Compound, Space group, Theory, Calculated electronic band gap [eV], observed
CsI3, R-3m, HSE06 hybrid DFT, 2.42, CsI3 (Pnma): band gap = 1.79 eV (single crystal)